DFT results

## Ti$_2$Re [P$\bar{3}$m1]
DFT-PBE results
average volume per atom: 15.8 Å3/atom

## β-Cd(OH)$_2$
DFT-r2SCAN results
average volume per atom: 10.0 Å3/atom
measured: Cd(OH)2 (Cm): volume 9.85 Å³/atom (diffraction)

## CsCdScTe$_3$ [Cmcm]
r2SCAN+rVV10 results
average volume per atom: 35.0 Å3/atom

## calomel (HgCl)
r2SCAN+rVV10 results
average volume per atom: 26.8 Å3/atom
measured: volume 27.35 Å³/atom (diffraction)

## HfAl$_2$ [Cmmm]
DFT-PBEsol results
average volume per atom: 17.3 Å3/atom

## SrRh$_2$Ga$_2$ [Fddd]
DFT-r2SCAN results
average volume per atom: 20.4 Å3/atom

## Tl3AgI4 [I-43m]
r2SCAN+rVV10 results
average volume per atom: 35.5 Å3/atom

## SrYSn6 [P4/mmm]
DFT-PBE results
average volume per atom: 27.6 Å3/atom